First-principles data

| Formula | Space group | System | Theory | Remark | Result | measured |
|---|---|---|---|---|---|---|
| Ta4Co6RhCu | Cm | -1.6% biaxial strain in the (100) plane | DFT (PBEsol) | - | density of states within about 0.4 eV of the Fermi level 1.241 states/eV per atom; spin polarisation near the Fermi level -8.29 %; largest spin moment on one atom 0.903 μB; energy relative to the unstrained cell 9.515 meV/atom; mean in-plane stress, positive in tension -7.672 GPa | - |
| rhombohedral YAlO3 (yttrium orthoaluminate) | R-3c, #167 | - | MACE-MPA-0 (machine-learned potential) | - | volume 10 Å³ per atom | YAlO3 (P63/mmc): volume = 12.34 Å³/atom (diffraction) |
| SSeV | - | atomically thin sheet, -0.5% equibiaxial in-plane strain | DFT (PBEsol) | - | magnetic moment 0.1 μB per atom | - |
| LaZn | Pm-3m | on the lattice of YZn | PET-OMat-S (machine-learned potential) | without LO-TO splitting | highest zone-center phonon 149 cm⁻¹ | - |